1. alpha-trilithium antimonide: MS1 theoretical direct gap E_g,dir 2.252 eV; vs measured: Li3Sb (Fm-3m): smallest direct gap = 3.1 eV (film, optical)
2. trigonal Mg₃ZnO₄ (P3m1), ε = +2% along [0001], all other strain components zero: LMBJ theoretical direct gap E_g,dir 4.003 eV
3. trigonal CsAgSiF₆ (P312): HISS theoretical direct gap E_g,dir 6.391 eV
4. rhombohedral Ge₃Si₁₁ (R3m), +2.4% strain applied along the [11̄00] axis: r²SCAN theoretical direct gap E_g,dir 1.241 eV